- zinc monoxide: LDA lowest optical phonon at the zone centre (negative if imaginary) 87.36 cm⁻¹
- tetragonal InGa2N3 (space group No. 119), +2% biaxial strain in the (001) plane: PBEsol strain normal to the (001) plane -2.358 %
- cubic Mg2Sb (space group No. 225): SevenNet-0 (machine-learned potential) shear modulus (Hill average) 10.42 GPa, Young's modulus (Hill average) 28.52 GPa, elastic constant C11 48.31 GPa, elastic constant C12 29.92 GPa, elastic constant C44 11.33 GPa, Poisson's ratio (Hill average) 0.368
- cubic NaCsGeCl6 (space group No. 216), +1.6% biaxial strain in the (110) plane: PBEsol volume 30 Å³/atom
- orthorhombic distrontium copper trioxide (space group No. 71), +1% biaxial strain in the (001) plane: PBEsol calculated band gap 0.0 eV; vs lab value: unstrained Sr2CuO3 (single-chain cuprate, Immm): band gap = 1.5 eV
- hexagonal TaVC2 (space group No. 174): MACE-MPA-0 (machine-learned potential) elastic constant C44 88.85 GPa, Poisson's ratio (Hill average) 0.430
- monoclinic SiGe2N4 (space group No. 11): HSE06@PBE calculated band gap 4.1 eV
- monoclinic ordered MgS0.5Te0.5 (space group No. 8): PBE density 3.066 g/cm³, mean distance to the nearest neighbour 2.563 Å, lattice constant a 15.81 Å, lattice constant b 4.337 Å, lattice constant c 7.457 Å, β of the conventional cell 118.1 °
- tetragonal RuFeAl2 (space group No. 123), at 6 GPa: r²SCAN (remark: doubtful) net moment 0.4 μB/atom
- rhombohedral GdYPt2Sn2 (space group No. 160): PET-OMat-S (machine-learned potential) energy of formation -1.0 eV/atom
- PtZnAl4 (space group I422), +1.6% uniaxial strain along [001], other dimensions held: PBEsol density of states within about 0.2 eV of the Fermi level 0.353 states/eV per atom
- indium mononitride: GFN1-xTB (tight binding) elastic constant C44 22.86 GPa, Poisson's ratio (Hill average) 0.335, Vickers hardness (empirical estimate) 4.315 GPa, longitudinal speed of sound in a polycrystal 4.326 km/s, transverse speed of sound in a polycrystal 2.157 km/s, elastic Debye temperature 278.0 K; vs lab value: Vickers hardness = 11.2 GPa, Debye temperature = 660 K (298 K); InN (P63mc): C44 = 55 GPa (film, grazing-incidence inelastic x-ray scattering)
- orthorhombic Ti3Cu2Al (space group No. 59), +0.8% uniaxial strain along [010]: SevenNet-0 (machine-learned potential) volume 15 Å³/atom
- CsCaBr3 (space group Pm-3m), on the lattice of CsPbBr3: r2SCAN+D3(BJ) calculated smallest direct gap 5.150 eV
- monoclinic Pd2Ag7Cu3Sn4 (space group No. 6), -2.4% uniaxial strain along [001]: PBEsol (remark: doubtful) energy relative to the unstrained cell 2.776 meV/atom
- rhombohedral Ga2Al3As4Bi (space group No. 160): PBE density of states within about 0.2 eV of the Fermi level 0.050 states/eV per atom